bismuth telluride (Imm2) was studied in vdW-DF-C09, where its cell volume per atom equals 35 Å³ per atom. As measured, Bi2Te3 (R-3m) has a volume of 33.87 Å³/atom (diffraction).